1. FePtNi4 (C2/m, no. 12), +1.8% shear, axes [001] and [010]: DFT (r2SCAN) magnetic moment 1.04 μB per atom
2. Ba3In2O5Se (P4/mmm): DFT (r2SCAN) volume 19.0 Å^3/atom
3. BiGaTe3 (R3m): PET-OMAD-S (machine-learned potential) lowest q = 0 optical phonon frequency ν_opt (minus sign if imaginary) 48.82 1/cm
4. Ti2GaC MAX phase (P63/mmc): LAK average DOS within approximately ±0.2 eV of the Fermi level 0.315 states/eV per atom
5. tetrabromomethane (C2/c, no. 15), P = 8 GPa: HSE06+D3 calculated bandgap energy 3.52 eV
6. C6Br3F3 (C2/c, no. 15): r2SCAN+D3(BJ) volume 16.8 Å^3/atom
7. LiGe2As3 (Imm2, no. 44): DFT-PBEsol calculated bandgap energy 0.00 eV
8. PtAuO2 (P2/m, no. 10): DFT-PBEsol (remark: doubtful) lattice parameter a 5.987 Å
9. Rh7Zn (Fm-3m): DFT (r2SCAN) ν_H 0.273, polycrystalline longitudinal sound velocity 6.099 km s⁻¹, polycrystalline transverse sound velocity 3.410 km s⁻¹, Debye temperature from elastic wave velocities 472.7 K
10. Mg3P2O8 (Cmce, no. 64), same cell size and shape as Mg3V2O8: MS-PBEl m_h* (harmonic average over directions) 3.074 m_e
11. Pb2Hg2S3Te (Pmmm, no. 47): SevenNet-l3i5 (machine-learned potential) lowest q = 0 optical phonon frequency ν_opt (minus sign if imaginary) -101.4 1/cm
12. MoPd3Si5 (P3m1): DFT (r2SCAN) bulk modulus B 143 GPa
13. CuAlTe2 (Pmn21): WC calculated bandgap energy 0.15 eV; vs lab value: CuAlTe2 (I-42d): band gap = 2.06 eV (approximate)
14. HCl (Pm-3m), at 1.5 GPa: r2SCAN+rVV10 average DOS within approximately ±0.2 eV of the Fermi level 0.834 states/eV per atom, mean carrier speed at the Fermi energy 4.188 10⁵ m/s, relative enthalpy ΔH vs. the Pnma polymorph 1846 meV atom⁻¹
15. L12 FePd3, P = 2.5 GPa: r2SCAN+SOC magnetic moment 1.10 μB per atom; vs lab value: FePd3 (Pm-3m) at ambient pressure: saturation moment per atom = 1.147 μB (experimental moment per unit cell)
16. B7N3P3As (Imm2, no. 44), +2.4% uniaxial deformation along [001]: DFT (r2SCAN) longest center-to-vertex distance in the B coordination polyhedron 1.976 Å, average Poisson strain -0.439 %